Simulation summary

crystal	space group	case	experimental value	theory	remark	result
CdAg	P4/mmm, #123	-	-	r2SCAN+D3(BJ)-ATM	-	D(E) averaged from about 0.2 eV below to about 0.2 eV above EF 0.248 states/eV per atom; average Fermi velocity 15.65 10⁵ m/s; ħω_p (directional average) 9.313 eV; ħω_p,ab 9.291 eV; intraband plasma energy for polarisation parallel to the c axis 9.355 eV; direction-averaged ρλ 8.855 10⁻¹⁶ Ω m²
Gd2AsN	P4/mmm, #123	-	-	PET-OMat-S (machine-learned potential)	-	mean atomic volume 21.0 Å^3/atom
K2H2S	C2/c, #15	-	-	DFT (LDA)	without LO-TO splitting	top zone-centre optical mode 4013 cm^-1
SnRh2Cr	I4/mmm, #139	+2% uniaxial strain along [110], other dimensions held	-	TM	-	D(E) averaged from about 0.4 eV below to about 0.4 eV above EF 0.554 states/eV per atom; highest spin magnetic moment among all atomic sites 2.909 μB
MgPb3Se3Te	R3m	-	-	DFT-PBEsol	-	lowest optical phonon frequency at Γ (imaginary shown as negative) 31.81 cm^-1; direction-averaged optical dielectric constant 12.16; directionally averaged long-wavelength refractive index 3.488
TiAlGe	P-62m	on the lattice of ScAlGe	-	DFT-PBEsol	-	D(E) averaged from about 0.2 eV below to about 0.2 eV above EF 0.887 states/eV per atom; spin polarisation near the Fermi level 7.63 %; highest spin magnetic moment among all atomic sites 0.141 μB
tetragonal scheelite VBiO4	-	-	-	CAM-B3LYP	-	lowest optical phonon frequency at Γ (imaginary shown as negative) -45.78 cm^-1
GaZrSc	P4/nmm, #129	-	-	r2SCAN+D3(BJ)-ATM	-	mean atomic volume 20.3 Å^3/atom
AlMoW4	P4/mmm, #123	-	-	DFT-PBEsol	-	resistivity ρ at 300 K 80.7 micro-ohm cm
Al4ZrSiO10	Amm2	-	-	WC	doubtful: it includes the strain energy of another functional's geometry	formation enthalpy -3.01 eV/atom
TaCo2P2	P-3m1	-	-	DFT-PBEsol	-	mean atomic volume 12.8 Å^3/atom
RhMoZrHf	F-43m, #216	-	-	DFT (r2SCAN)	without LO-TO splitting	top zone-centre optical mode 193 cm^-1
GaPd2La	P63/mmc, #194	-	-	r2SCAN+D3(BJ)-ATM	-	mean atomic volume 20.3 Å^3/atom
AlBN2	Pmn21, #31	+3% biaxial strain in the (100) plane, other dimensions held	-	DD-RSH-CAM	-	calculated bandgap energy 6.04 eV
Sc8SiC5	I-4, #82	-	-	DFT (r2SCAN)	-	mean atomic volume 15.1 Å^3/atom
AgKF2	P63/mmc, #194	-	-	r2SCAN+D4	-	direction-averaged hole mass mh (harmonic mean) 5.630 m_e
Y2HfP3	I4/mmm	-	-	DFT-PBEsol	-	bulk modulus 110 GPa
3R-AlCuO2	-	-	electronic permittivity 3.6 (single crystal, along c, refractive index from interference fringes)	DFT (LDA)	-	direction-averaged optical dielectric constant 5.580; directionally averaged long-wavelength refractive index 2.362; Δn (ne − no) -0.329
KMg4SbBi2	P4/mmm, #123	-	-	HISS	-	calculated direct band gap 1.428 eV
TiGa3InSb5	R3m, #160	-	-	PET-OMat-S (machine-learned potential)	without LO-TO splitting	top zone-centre optical mode 233 cm^-1
Zr2S	P-3m1	-	-	r2SCAN-L	-	D(E) averaged from about 0.2 eV below to about 0.2 eV above EF 0.356 states/eV per atom; average Fermi velocity 3.849 10⁵ m/s
SnGeSSe	R3m, #160	-	-	DFT-PBEsol	-	calculated bandgap energy 0.29 eV
AgLaO2	P63/mmc	-	-	hybrid DFT (HSE06)	-	calculated bandgap energy 2.63 eV
half-Heusler PtHfGe	F-43m, #216	-	-	DFT (r2SCAN)	-	formation enthalpy -1.09 eV/atom